{"compound": "calcite-type VBO₃", "method": "rev-vdW-DF2", "net spin moment [μB per atom]": 0.40, "lab value": "saturation moment per atom = 0.362 μB (single crystal, static magnetisation)"}
{"compound": "Heusler Rh₂MnGe", "space_group": "Fm3̄m", "method": "BEEF-vdW", "remark": "in its own antiferromagnetic order", "net spin moment [μB per atom]": 0.00, "lab value": "saturation moment per atom = 1.16 μB (L2_1 Heusler)"}
{"compound": "CaCu5-type LaNi₅", "method": "B3LYP", "net spin moment [μB per atom]": 0.27}
{"compound": "MnSiO3", "space_group": "P21/c", "method": "vdW-DF-cx", "remark": "in its own antiferromagnetic order", "net spin moment [μB per atom]": 0.00}
{"compound": "Heusler Co₂TiSi", "method": "B3LYP", "net spin moment [μB per atom]": 0.50, "lab value": "saturation moment per atom = 0.4725 μB (polycrystal, 2 K, SQUID-VSM saturation magnetization)"}
{"compound": "Pb₂MnO₄ (lead manganese oxide)", "space_group": "P4̄2₁c", "method": "revPBE+D3", "remark": "in its own antiferromagnetic order", "net spin moment [μB per atom]": 0.00}
{"compound": "blue bronze K₃Mo₁₀O₃₀", "method": "r²SCAN", "net spin moment [μB per atom]": 0.00}
{"compound": "C15 LaRu2", "space_group": "Fd-3m", "method": "RPBE", "net spin moment [μB per atom]": 0.00}
{"compound": "Eu3In2P4", "space_group": "Pnnm", "method": "r2SCAN+rVV10", "net spin moment [μB per atom]": 2.33}
{"compound": "cubic perovskite TlMnCl3", "space_group": "Pm-3m", "method": "HSE06", "remark": "in its own antiferromagnetic order", "net spin moment [μB per atom]": 0.00}
{"compound": "Ti₄Ni₂O (titanium nickel oxide)", "space_group": "Fd3̄m", "method": "r2SCAN+D4", "net spin moment [μB per atom]": 0.40}
{"compound": "Bi3FeMo2O12", "space_group": "C2/c", "method": "r2SCAN0", "remark": "in its own antiferromagnetic order", "net spin moment [μB per atom]": 0.00}
{"compound": "MnGa4", "space_group": "Im-3m", "method": "revPBE", "remark": "in its own antiferromagnetic order", "net spin moment [μB per atom]": 0.00}
{"compound": "Heusler Cu₂MnIn", "method": "revTPSS", "net spin moment [μB per atom]": 0.94, "lab value": "saturation moment per atom = 0.988 μB (L2_1)"}
{"compound": "Na₇Co₂O₆ (sodium cobalt oxide)", "space_group": "C2/c", "method": "revPBE", "remark": "in its own antiferromagnetic order", "net spin moment [μB per atom]": 0.00}
{"compound": "CuCd(SeO₃)₂", "space_group": "P2₁/c", "method": "PBE", "remark": "in its own antiferromagnetic order", "net spin moment [μB per atom]": 0.00}
{"compound": "orthorhombic Fe₇C₃", "space_group": "Pnma", "method": "r2SCAN+D4", "net spin moment [μB per atom]": 1.49}
{"compound": "hexagonal Fe₂P", "method": "RPBE", "net spin moment [μB per atom]": 1.01, "lab value": "saturation moment per atom = 0.98 μB (hexagonal)"}
{"compound": "CrP₄ (chromium phosphide)", "space_group": "C2/c", "method": "RPBE", "remark": "in its own antiferromagnetic order", "net spin moment [μB per atom]": 0.00}
{"compound": "RuO2", "space_group": "Pa-3", "method": "BEEF-vdW", "net spin moment [μB per atom]": 0.00}
{"compound": "Sc-Ga compound Sc₅Ga₃", "space_group": "P6₃/mcm", "method": "rev-vdW-DF2", "net spin moment [μB per atom]": 0.00}
{"compound": "tetrahedrite Cu₁₂Sb₄S₁₃", "method": "BEEF-vdW", "net spin moment [μB per atom]": 0.06}
{"compound": "BaMn₂P₂ (barium manganese phosphide)", "space_group": "I4/mmm", "method": "MS2", "remark": "in its own antiferromagnetic order", "net spin moment [μB per atom]": 0.00}
{"compound": "Ti₂AlC MAX phase", "method": "revPBE", "net spin moment [μB per atom]": 0.00}
{"compound": "kagome metal CsTi₃Bi₅", "method": "revPBE+D3", "net spin moment [μB per atom]": 0.00}
{"compound": "Hf-Au compound HfAu₂", "space_group": "I4/mmm", "method": "r²SCAN", "net spin moment [μB per atom]": 0.05}
{"compound": "Ti-Co-Sn compound TiCoSn", "space_group": "F4̄3m", "method": "BLYP", "net spin moment [μB per atom]": 0.26, "lab value": "saturation moment per atom = 0.119 μB (C1_b half-Heusler)"}
{"compound": "Gd-Ni compound GdNi", "space_group": "Cmcm", "method": "optB86b-vdW", "remark": "in its own antiferromagnetic order", "net spin moment [μB per atom]": 0.00, "lab value": "saturation moment per atom = 3.7 μB (bulk magnetization)"}
{"compound": "Gd4GaSbS9", "space_group": "Aea2", "method": "r2SCANh", "remark": "in its own antiferromagnetic order", "net spin moment [μB per atom]": 0.00}
{"compound": "corundum-type V2O3", "space_group": "R-3c", "method": "r2SCAN+D3", "remark": "in its own antiferromagnetic order", "net spin moment [μB per atom]": 0.00}
{"compound": "tetragonal Mo5Si3", "space_group": "I4/mcm", "method": "PBEsol", "net spin moment [μB per atom]": 0.00}
{"compound": "EuF₂ (europium fluoride)", "space_group": "Fm3̄m", "method": "r2SCAN+D4", "net spin moment [μB per atom]": 2.33}